DFT results

BeBrCl in Pbam, #55 (-3% uniaxial strain along [001], other dimensions held) was studied in MACE-MPA-0+D3(BJ) (machine-learned potential), where its energy relative to the unstrained structure equals 3.747 meV atom⁻¹ and its uniaxial stress (+ tensile, − compressive) equals -1.581 GPa.
A 2D form of Pt2WS6 was studied in GFN1-xTB (tight binding), where its DOS within ~0.2 eV of EF equals 0.869 states/eV per atom.
Within r²SCAN, VCu2LaBa2O8 in P4/mmm, #123 is found to have a mass per unit volume of 6.614 g cm⁻³, an average distance from each atom to its closest neighbor of 2.088 Å, a unit-cell edge length a of 3.911 Å, a lattice constant c of 11.81 Å and a mean V-site bond distance (CN = 6) of 1.910 Å.
Mo5W3N8 in Cm, #8 was studied in r²SCAN, where its DOS within ~0.4 eV of EF equals 0.348 states/eV per atom.
Zr2TiO6 in Immm was studied in SevenNet-l3i5 (machine-learned potential), where its enthalpy of formation equals -3.08 eV atom⁻¹.
InScN2 in R-3m, #166 (+1.6% biaxial strain in the (0001) plane, other dimensions held) was studied in GGA-PBE, where its theoretical minimum direct energy gap equals 2.297 eV.
MoTa in R-3m, #166 was studied in GGA-PBEsol, where its enthalpy of formation equals -0.12 eV atom⁻¹.
Within DFT-LDA, HgKSb in P6_3/mmc, #194 (remark: without LO-TO splitting) is found to have a highest-frequency Γ mode without LO–TO splitting of 141 1/cm.
Within PBE+D3(BJ), HgLi4GeO4 in C2/m, #12 (at 12 GPa) (remark: doubtful) is found to have a DOS within ~0.2 eV of EF of 0.129 states/eV per atom.
GeTi3C3Sn in Pmmm was studied in SevenNet-l3i5 (machine-learned potential), where its atomic volume equals 12.8 Å³/atom.
AlBN2 in P3m1 (+4.5% biaxial strain in the (0001) plane) was studied in GGA-PBEsol, where its theoretical bandgap equals 4.26 eV.
SnTiBa2O6 in P4/mmm, #123 (-1% biaxial strain in the (001) plane) was studied in GGA-PBEsol, where its energy relative to the unstrained structure equals 2.822 meV atom⁻¹ and its mean in-plane stress σ∥ (positive = tensile) equals -3.463 GPa.
Within r²SCAN, BiCd3SbAs2 in P-6m2, #187 is found to have an atomic volume of 34.1 Å³/atom.
Within MACE-MPA-0 (machine-learned potential), Ti5C2N3 in I4/mmm, #139 is found to have a bulk modulus B0 of 266 GPa.
Nb2O5 in Pmmn was studied in PET-OMAD-S (machine-learned potential), where its G_VRH equals 49.65 GPa, its VRH Young's modulus equals 134.6 GPa, its Poisson's ratio (Voigt–Reuss–Hill average) equals 0.355, its vL (polycrystal) equals 6.987 km/s, its transverse sound velocity vt of the polycrystalline aggregate equals 3.313 km/s and its Debye temperature derived from elastic moduli equals 461.1 K. When Nb2O5 (P2/m) is measured, the shear modulus is 58.5 GPa (polycrystal, 295 K, sonic resonance) and the Poisson's ratio is 0.32 (polycrystal, 295 K, sonic resonance). When Nb2O5 (phase not stated) is measured, the Young's modulus is 150 GPa (ceramic, 293 K, hot pressed, approximate value).
BiP in F-43m, #216 was studied in PBE+D3(BJ), where its atomic volume equals 33.2 Å³/atom.
Cu2TeSe in P-6m2, #187 was studied in SevenNet-l3i5 (machine-learned potential), where its atomic volume equals 23.0 Å³/atom.
Within HSE06@PBE, wurtzite AlP is found to have a theoretical bandgap of 2.69 eV. In experiments on AlP (zincblende, F-43m), the band gap is 2.45 eV (298 K, indirect).
Within GGA-PBE, NbWSn2S8 in P3m1 (at 6 GPa) (remark: doubtful) is found to have a DOS within ~0.4 eV of EF of 0.265 states/eV per atom.
Within PET-OMat-S (machine-learned potential), Si6GeC5 in P31m, #157 (+1% biaxial strain in the (0001) plane) is found to have an atomic volume of 12.2 Å³/atom.
Within GGA-PBE, Er2Fe11Ni6 in R-3m is found to have an enthalpy of formation of -0.13 eV atom⁻¹.
AlInN2 in Cm, #8 (Cm order with 54% unlike pairs) was studied in PET-OMat-S (machine-learned potential), where its ΔE relative to the P3m1 configuration equals -33.33 meV atom⁻¹.
Within PET-MAD-S 1.6+D3(BJ) (machine-learned potential), BeBr2 in Ibam, #72 (-3% uniaxial strain along [001]) is found to have an energy relative to the unstrained structure of 4.132 meV atom⁻¹ and a uniaxial stress (+ tensile, − compressive) of -1.629 GPa.
Within GGA-PBEsol, Pt5Ba in P6/mmm, #191 (+1.5% biaxial strain in the (0001) plane, other dimensions held) is found to have a theoretical bandgap of 0.00 eV.